* Rb2MnTiCl6 (C2/m): HSE06 volume 28.0 Å³ per atom
* soluble anhydrite (CaSO4) (P6_222, #180): PBE volume 15.3 Å³ per atom [expt.: volume 14.72 Å³/atom (diffraction)]
* Mg3PoSe2 (Cmc2_1, #36): r²SCAN+rVV10 volume 29.1 Å³ per atom
* Hg3Na5 (I4/mcm, #140): PBE volume 29.5 Å³ per atom
* RhNiFe7 (P1, #1): r2SCAN volume 12.0 Å³ per atom
* ramsdellite-type TiO2: r²SCANh volume 11.2 Å³ per atom [expt.: volume 11.43 Å³/atom (diffraction)]
* Sn6Mn6U (P6/mmm, #191): r²SCAN+rVV10 volume 19.4 Å³ per atom
* Nb2Ba4O9 (Cm, #8): r2SCAN volume 17.4 Å³ per atom
* HgCs2Te2 (Ibam, #72): PBE volume 48.1 Å³ per atom
* WTa3C2As2 (P3m1, #156): r2SCAN volume 14.0 Å³ per atom
* MnNa2O4 (Fd-3m, #227): r²SCAN+U volume 12.2 Å³ per atom
* Fe2Ba3PoO5 (P4/mmm, #123): r2SCAN volume 18.3 Å³ per atom
* VO (P-6m2, #187): r²SCAN+U volume 10.1 Å³ per atom [expt.: VO (Fm-3m): volume 8.57 Å³/atom (diffraction)]
* RhAgS2 (R-3m, #166): r²SCAN+rVV10 volume 19.1 Å³ per atom
* CuAu-ordered CuInS2 (P-4m2): r²SCAN+rVV10 volume 20.9 Å³ per atom [expt.: CuInS2 (I-42d): volume 21.04 Å³/atom (diffraction)]
* PbCdRh (Pnma, #62): r2SCAN volume 20.4 Å³ per atom